ordered Si₀.₅Ge₀.₅ in P-6m2, No. 187, +0.8% biaxial strain in the (0001) plane | LDA | calculated E_g (direct): 0.305 eV
h-BN | GW (G₀W₀@LDA) | calculated E_g (direct): 5.033 eV [observed: BN (hexagonal (h-BN), P63/mmc): smallest direct gap = 6.45 eV (film, doped, 300 K, photocurrent excitation spectroscopy)]
ordered Sn₀.₂₅Si₀.₇₅O₂ in Immm, No. 71 | r²SCAN | calculated E_g (direct): 4.135 eV
GeSiN₂O in Cm, No. 8, -1.5% uniaxial strain along [100] | GLLB-SC | calculated E_g (direct): 5.631 eV
KF in Fm-3m, No. 225, +0.5% uniaxial strain along [111] | HSE06@PBE | calculated E_g (direct): 8.401 eV [observed: unstrained KF (Fm-3m): band gap = 10.8 eV]
Mg₂SnSiO₆ in R3, No. 146 | HSE06@PBE | calculated E_g (direct): 5.136 eV
Li₂PdH₄ in I4/mmm, No. 139 | GGA-PBE | calculated E_g (direct): 2.062 eV
zinc blende AlAs, -0.75% uniaxial strain along [111] | GW (G₀W₀@PBE) | calculated E_g (direct): 2.935 eV [observed: unstrained AlAs (F-43m): smallest direct gap = 3.13 eV (Γ point)]
WSe₃ in P-42₁m, No. 113 | HSE | calculated E_g (direct): 1.367 eV
ordered GeS₀.₅Se₀.₅ in Pmm2, No. 25, on the lattice of Sn2SSe | WC | calculated E_g (direct): 0.391 eV [observed: unstrained GeS0.5Se0.5 (alloy, Pnma): smallest direct gap = 1.38 eV (polarised absorption and photoreflectance)]
Cd₂ZnS₂Se in Imm2, No. 44 | revPBE | calculated E_g (direct): 1.264 eV
LaScSb₂O₆ in R3m, No. 160 | HSE | calculated E_g (direct): 4.699 eV
ordered Sc₀.₈Ga₀.₂N in R-3m, No. 166 | LDA | calculated E_g (direct): 1.230 eV
NaLiTaNbO₆ in R3, No. 146, +3.6% uniaxial strain along [0001] | LDA | calculated E_g (direct): 4.235 eV
ScAlO₃ in Cm, No. 8, -2.4% uniaxial strain along [100], other dimensions held | HSE | calculated E_g (direct): 5.040 eV
Al₄TeSe₂S, two-dimensional crystal | HSE06@PBE | calculated E_g (direct): 2.347 eV
ordered Ge₀.₂₅Si₀.₇₅ in C2/m, No. 12 | HSE06@PBE | calculated E_g (direct): 1.435 eV
wurtzite ZnS in P63mc | LAK | calculated E_g (direct): 3.058 eV [observed: band gap = 3.91 eV (2H, 2 K, gap at Gamma)]
rhombohedral BaTiO3 in R3m, -1% biaxial strain in the (0001) plane | GGA-PBE | calculated E_g (direct): 2.949 eV [observed: unstrained BaTiO3 (tetragonal, P4mm): smallest direct gap = 3.13 eV (single crystal, 298 K, from k^2 extrapolation, optical absorption edge)]
CdMgSSe in P3m1, No. 156 | HSE | calculated E_g (direct): 2.327 eV
Sr₂SnS₄ in Ama2, No. 40, +2% uniaxial strain along [100] | LDA | calculated E_g (direct): 2.308 eV
pyrochlore La2Ti2O7 in Fd-3m, +2% biaxial strain in the (110) plane | HSEsol | calculated E_g (direct): 4.234 eV [observed: unstrained La2Ti2O7 (monoclinic perovskite, P21): band gap = 3.8 eV]
Li₂TaNbO₆ in C2, No. 5, +1.5% biaxial strain in the (001) plane | HSE06@PBE | calculated E_g (direct): 5.821 eV
ordered W₀.₅Mo₀.₅S₂, two-dimensional crystal, +0.75% biaxial strain in its plane | GGA-PBE | calculated E_g (direct): 1.786 eV
BiSbTe₃ in P3m1, No. 156, at 2 GPa | LDA (VWN) (remark: doubtful: the gap is so narrow that the bands may be crossed or inverted) | calculated E_g (direct): 0.062 eV
wurtzite AlSb in P63mc | GW (G₀W₀@LDA) | calculated E_g (direct): 1.286 eV [observed: AlSb (F-43m): smallest direct gap = 2.2 eV]
Na₂CdSnO₄ in I-4m2, No. 119, at 3 GPa | HSE06@PBE | calculated E_g (direct): 3.463 eV
KLiTa₂O₆ in R32, No. 155, at 4.5 GPa | HSE06@PBE | calculated E_g (direct): 4.519 eV
ZrTi3O8 in Cm | mBJ | calculated E_g (direct): 3.602 eV
MgSnO2 in P21/m, +1% uniaxial strain along [010], other dimensions held | r2SCAN0 | calculated E_g (direct): 4.168 eV
GeZrO₄ in R-3m, No. 166 | HSE06@PBE | calculated E_g (direct): 3.641 eV
orthorhombic BaH₂, +2.4% uniaxial strain along [100], other dimensions held | HSE06@PBE | calculated E_g (direct): 4.430 eV